Calculations on CaAg3Ga2 (Cmmm) (+2% biaxial strain in the (001) plane, other dimensions held) with HSE06 (remark: without LO-TO splitting) yield a highest-frequency Γ mode without LO–TO splitting of 193 1/cm. With GGA-PBEsol, we obtain for PbBiVO5 (P-1) (at p = 10 GPa) (remark: without LO-TO splitting) a highest-frequency Γ mode without LO–TO splitting of 869 1/cm. With r²SCAN, we obtain for Cu2O (Pn-3m) (uniaxial strain ∥ [110]: -3%) (remark: without LO-TO splitting) a highest-frequency Γ mode without LO–TO splitting of 652 1/cm. In the lab, unstrained Cu2O (cuprite, Pn-3m) shows a highest zone-centre phonon of 605 cm⁻¹ (single crystal, infrared reflectance with Kramers-Kronig transformation). With LDA, we obtain for L12 Ni3Si (uniaxial strain ∥ [110]: +2%) (remark: without LO-TO splitting) a highest-frequency Γ mode without LO–TO splitting of 346 1/cm. Calculations on MgSrZn2O4 (I-42m) with GGA-PBEsol (remark: without LO-TO splitting) yield a highest-frequency Γ mode without LO–TO splitting of 541 1/cm. Calculations on WNi2 (Immm) (-2% biaxial strain parallel to (001)) with HSE06 (remark: without LO-TO splitting) yield a highest-frequency Γ mode without LO–TO splitting of 292 1/cm. With GGA-PBEsol, we obtain for CsRbHCl (R3m) (+0.8% biaxial strain in the (0001) plane) (remark: without LO-TO splitting) a highest-frequency Γ mode without LO–TO splitting of 541 1/cm. Calculations on FrPtH (Cmcm) with HSE06 (remark: without LO-TO splitting) yield a highest-frequency Γ mode without LO–TO splitting of 1725 1/cm. With rVV10, we obtain for GeIBr2 (C2/m) (at p = 6 GPa) (remark: without LO-TO splitting) a highest-frequency Γ mode without LO–TO splitting of 311 1/cm. Calculations on CdZn4Al2 (C2/m) with GGA-PBEsol (remark: without LO-TO splitting) yield a highest-frequency Γ mode without LO–TO splitting of 421 1/cm. Calculations on BeCl2 (I-42d) with GGA-PBEsol (remark: without LO-TO splitting) yield a highest-frequency Γ mode without LO–TO splitting of 589 1/cm. With r²SCAN, we obtain for InSbO3 (R3m) (remark: without LO-TO splitting) a highest-frequency Γ mode without LO–TO splitting of 686 1/cm. With r²SCAN, we obtain for W2NiAl3 (R-3m) (uniaxial strain ∥ [0001]: -1.5%) (remark: without LO-TO splitting) a highest-frequency Γ mode without LO–TO splitting of 603 1/cm. Calculations on AuGeAs (P3m1) with PET-OMat-S (machine-learned potential) (remark: doubtful: it relaxed to a cell whose proportions differ from the given one's by over 8%; without LO-TO splitting) yield a highest-frequency Γ mode without LO–TO splitting of 146 1/cm. Calculations on Ge2AlTaO6 (Pmm2) with MACE-MPA-0 (machine-learned potential) (remark: without LO-TO splitting) yield a highest-frequency Γ mode without LO–TO splitting of 663 1/cm. With HSE06, we obtain for Rb2ThCl4IBr (Cm) (in the Cs2ThCl4IBr lattice) (remark: without LO-TO splitting) a highest-frequency Γ mode without LO–TO splitting of 285 1/cm. Calculations on MgCdS2 (P3m1) (uniaxial strain ∥ [1-100]: -1%) with GGA-PBEsol (remark: without LO-TO splitting) yield a highest-frequency Γ mode without LO–TO splitting of 330 1/cm. Calculations on Hg4Cu (I4/mmm) with GGA-PBEsol (remark: without LO-TO splitting) yield a highest-frequency Γ mode without LO–TO splitting of 138 1/cm. Calculations on PdAg2 (P-3m1) with HSE06 (remark: without LO-TO splitting) yield a highest-frequency Γ mode without LO–TO splitting of 173 1/cm. With BEEF-vdW, we obtain for YCo2Ge2 (I4/mmm) (-1.5% biaxial strain parallel to (001)) (remark: without LO-TO splitting) a highest-frequency Γ mode without LO–TO splitting of 305 1/cm. With GGA-PBEsol, we obtain for YLuCuO2 (I4mm) (remark: without LO-TO splitting) a highest-frequency Γ mode without LO–TO splitting of 552 1/cm. With GGA-PBEsol, we obtain for In5AlAs3Bi3 (P3m1) (uniaxial strain ∥ [11-20]: -2%) (remark: without LO-TO splitting) a highest-frequency Γ mode without LO–TO splitting of 335 1/cm. With r²SCAN, we obtain for AuAgCl6 (R-3) (-1.5% biaxial strain parallel to (0001)) (remark: without LO-TO splitting) a highest-frequency Γ mode without LO–TO splitting of 310 1/cm. Calculations on Ag2CdGeSeTe3 (Cm) (uniaxial strain ∥ [100]: +2%) with r²SCAN (remark: without LO-TO splitting) yield a highest-frequency Γ mode without LO–TO splitting of 236 1/cm. Calculations on cubic perovskite SrFeO3 (+1.5% biaxial strain parallel to (110)) with GGA-PBEsol (remark: without LO-TO splitting) yield a highest-frequency Γ mode without LO–TO splitting of 531 1/cm. Experiment gives unstrained SrFeO3 (cubic perovskite, Pm-3m) a highest zone-centre phonon of 559 cm⁻¹ (300 K, far-infrared ellipsometry). With GGA-PBEsol, we obtain for Cu2InGaTe4 (I-42m) (+1% biaxial strain parallel to (001)) (remark: without LO-TO splitting) a highest-frequency Γ mode without LO–TO splitting of 210 1/cm. Calculations on SiSSe (Ima2) (+1% biaxial strain parallel to (010)) with PET-OMAD-S+D3(BJ) (machine-learned potential) (remark: doubtful: it relaxed to a cell whose proportions differ from the given one's by over 8%; without LO-TO splitting) yield a highest-frequency Γ mode without LO–TO splitting of 568 1/cm. Calculations on ZrSe3 (P21/m) (uniaxial strain ∥ [010]: -1%) with HSE06+D3(BJ) (remark: without LO-TO splitting) yield a highest-frequency Γ mode without LO–TO splitting of 312 1/cm. Experiment gives unstrained ZrSe3 (monoclinic quasi-1D ZrSe3, P21/m) a highest zone-centre phonon of 302 cm⁻¹ (300 K, Raman scattering). Calculations on NaK3S2 (P-4m2) with GGA-PBEsol (remark: without LO-TO splitting) yield a highest-frequency Γ mode without LO–TO splitting of 205 1/cm. Calculations on ZrWSe3Te (P3m1) with rVV10 (remark: without LO-TO splitting) yield a highest-frequency Γ mode without LO–TO splitting of 266 1/cm. With r²SCAN, we obtain for WTi5 (R32) (remark: without LO-TO splitting) a highest-frequency Γ mode without LO–TO splitting of 303 1/cm. With PET-OMat-S (machine-learned potential), we obtain for NaLiBe2Sb2 (P-3m1) (remark: without LO-TO splitting) a highest-frequency Γ mode without LO–TO splitting of 454 1/cm.